formula & space group & case & measured & method & result \\
\hline
Ga2Al4Sb3As3 & Cm & - & - & DFT-HSE06 & computed smallest direct gap 0.853 eV \\
ordered Ba0.5Sr0.5Bi2O6 & C2/m & (001) in-plane biaxial strain of -1.6% & - & DFT-HSE06 & computed smallest direct gap 2.787 eV \\
Ba2LaSbO6 & R-3 & -1.5% (0001) biaxial strain, out-of-plane dimension fixed & - & DFT-PBEsol & computed smallest direct gap 4.321 eV \\
Ag2GeS2Te & Imm2 & +1.5% [001]/[100] shear strain & - & DFT-HSE06 & computed smallest direct gap 1.053 eV; energy relative to the unstrained cell 0.351 meV/atom; shear stress 0.291 GPa \\
Sc2O2Se & P-3m1 & - & - & HSEsol & computed smallest direct gap 2.823 eV; hole mass (harmonic mean over directions) 0.448 m_e \\
CdIn2SiO6 & R3 & +4.5% uniaxial strain along [0001] & - & r2SCAN0 & computed smallest direct gap 3.928 eV \\
Sn2Nb2O7 & C2/m & - & - & LAK & computed smallest direct gap 2.084 eV \\
ordered In0.625Ga0.375P0.5As0.5 & Cm & (010) in-plane biaxial strain of +1% & - & B3LYP & computed smallest direct gap 1.127 eV \\
beta-CuCNS & R3m & ε_[11-20] = -1.6%, uniaxial & CuCNS (rhombohedral beta-CuCNS, R3m): smallest direct gap = 3.84 eV (film, UV-vis absorption) & DFT-PBEsol & computed smallest direct gap 2.434 eV \\
ordered Sc0.4In0.4Al0.2N & R3m & - & - & DFT-HSE06 & computed smallest direct gap 2.733 eV; hole mass (harmonic mean over directions) 0.568 m_e \\
Sr2BaBN3 & P4/mmm & - & - & DFT-HSE06 & computed smallest direct gap 0.945 eV \\
Ga5AlP5As & P3m1 & - & - & DFT-HSE06 & computed smallest direct gap 1.929 eV \\
SnSeO5 & C2/c & - & - & PBEsol+D3(BJ) & computed smallest direct gap 1.974 eV \\
ordered Mg0.25Zn0.75Se0.75Te0.25 & P3m1 & - & - & DFT-PBEsol & computed smallest direct gap 0.541 eV \\
Zr2TiS3Se3 & R3 & ε_[11-20] = +1%, uniaxial & - & HSE06+D3 & computed smallest direct gap 1.472 eV; energy relative to the unstrained cell 0.773 meV/atom; uniaxial stress, positive in tension 1.189 GPa \\
YAlO3 & Pnma & (001) in-plane biaxial strain of +1% & - & HLE17 & computed smallest direct gap 6.390 eV \\
C26H26Br2N2Te3 & P-1 & - & - & HSE06+D3(BJ) & computed smallest direct gap 1.458 eV \\
ordered GeSe0.25Te0.75 & Cm & +5.4% [010]/[001] shear strain & - & rSCAN & computed smallest direct gap 0.462 eV \\
InGaZnO4 & R3m & (11-20) in-plane biaxial strain of -1.5% & unstrained InGaZnO4 (R-3m): band gap = 3.27 eV (powder, optical gap) & DFT-r2SCAN & computed smallest direct gap 1.758 eV \\
Cu3PSe4 & I-42m & - & Cu3PSe4 (Pmn21): band gap = 1.4 eV (powder, 295 K, diffuse reflectance) & TPSSh & computed smallest direct gap 0.827 eV \\
Au2HgSnS2Te2 & Fmm2 & on the lattice of Ag2HgSnS2Te2 & - & TASK & computed smallest direct gap 0.177 eV \\
ordered AlTe0.5Se0.5 & - & 2D sheet & - & HLE17 & computed smallest direct gap 2.631 eV \\
CS14 & R-3m & (0001) in-plane biaxial strain of +1.5% & - & rVV10 & computed smallest direct gap 2.183 eV \\
Cu2CdIn2Se5 & Cm & +1.6% biaxial strain in the (001) plane & - & DFT-HSE06 & computed smallest direct gap 0.627 eV; energy relative to the unstrained cell 2.684 meV/atom; mean in-plane stress, positive in tension 1.036 GPa \\
Mg3Zn3S2Se4 & P3m1 & - & - & DFT-HSE06 & computed smallest direct gap 2.846 eV; hole mass (harmonic mean over directions) 0.470 m_e \\
CsClF2 & R-3m & - & - & SCAN & computed smallest direct gap 4.337 eV \\
C14H16Cl2N2O6 & P-1 & - & - & DD-RSH-CAM & computed smallest direct gap 4.327 eV \\
PbTi4O9 & C2 & - & - & GW (G0W0@HSE06) & computed smallest direct gap 5.163 eV \\
ordered Sn0.5Ge0.5S0.5Se0.5 & Pm & +1.5% [100]/[001] shear strain & - & DFT-HSE06 & computed smallest direct gap 0.996 eV; hole mass (harmonic mean over directions) 0.732 m_e \\
In2B2PAs3 & Cm & - & - & HSE03 & computed smallest direct gap 0.274 eV \\
Cs3Cu2Cl3IBr & I-4m2 & - & - & B1WC & computed smallest direct gap 2.848 eV \\
Ti4IrRh3As4 & P-43m & with the lattice vectors of Hf4IrRh3As4 & - & vdW-DF-cx & computed smallest direct gap 0.826 eV \\